Calculated properties

| crystal | symmetry | case | lab value | theory | remark | result |
|---|---|---|---|---|---|---|
| TiV₂C₂(112̄0) surface | R3̄m | slab thickness = 5.9 Å | - | r²SCAN+D3(BJ) | - | density of states within about 0.2 eV of the Fermi level 0.557 states/eV per atom |
| BaSrIn₄O₈ | Pm | - | - | GW (G0W0 from HSE06) | - | median energy of the optical transitions 10.43 eV |
| BaLaCuS₃ | P2₁/m | - | - | GGA-PBEsol | - | formation energy -1.7 eV per atom |
| AgBS₂(001) surface | C2/c | slab thickness = 6.9 Å | - | GGA-PBEsol | - | surface energy 0.4 J/m² |
| monoclinic NiWO₄ | - | substitutional titanium impurity at the tungsten site (TiW), 1 of 4 replaced | - | BEEF-vdW | not the ground state | net spin moment of the cell 6.022 μB; largest spin moment on one atom 1.386 μB |
| Ag₃AuHg₂O₈ | P1̄ | - | - | HSE12 | doubtful: it includes the strain energy of another functional's geometry | energy of mixing from Ag2HgO4 and Au2HgO4 in the I41/a structure -2.186 meV/atom |
| 1T-VS₂ | P3̄m1 | substitutional silver impurity at the vanadium site (Ag_{V}), 1 of 9 replaced | - | r²SCAN+D3(BJ) | - | lattice constant a 3.301 Å; lattice constant c 5.574 Å; mean distance from the doped site to its 6 nearest neighbours 2.470 Å; change in volume per atom 1.089 % |
| BiSeBr | P3m1 | - | - | r²SCAN+D3(BJ) | - | hole mass (harmonic mean over directions) 1.011 m_e |
| Co₁₀InRh₃Ni₂ | Pm | - | - | r²SCAN | - | magnetic moment 1.4 μB per atom |
| TaNb₂Mo₃(010) surface | Cmmm | slab thickness = 6.9 Å | - | HISS+SOC | - | computed band gap 0.0 eV |
| I | P2/c | neutral H interstitial, 32-atom cell, from the pure elements | - | r²SCAN+D3(BJ) | doubtful: it includes the strain energy of another functional's geometry | formation energy 0.8 eV |
| NbWCo6 | Pmm2 | - | - | PBEsol+DMFT | - | computed band gap 0.0 eV |
| Zr4Co7Ge6 | Im-3m | neutral Co-on-Zr antisite, 34-atom cell | - | r²SCAN | doubtful | net spin moment of the cell 12.94 μB |
| post-perovskite MgGeO3 | Cmcm | Au substituting for Ge, 1 in 6 | undoped MgGeO3 (Pbca): optical gap = 5.68 eV (polycrystal, 295 K, diffuse reflectance) | GGA-PBEsol | doubtful: the moment doesn't fit the electron count, so bands are partly filled on this k-mesh | computed widest gap near the Fermi level 1.020 eV; computed gap between filled and empty levels 0.000 eV |
| LaGe₂TaO₈ | I4̄ | substitutional barium impurity at the lanthanum site (BaLa), 1 of 4 replaced | - | HISS | doubtful: the run may have ended in a false, metastable or unconverged electronic or spin state | computed widest gap near the Fermi level 3.657 eV; computed gap between filled and empty levels 0.000 eV |
| AgCu₅ | P4/mmm | - | - | vdW-DF | - | density of states within about 0.4 eV of the Fermi level 0.277 states/eV per atom |